Benchmark for C6H5HgN5S2 (C2/c)

Volume
- calculated, r²SCAN+rVV10: 13.43 Å³/atom
- expt.: 14.20 Å³/atom (298 K, diffraction)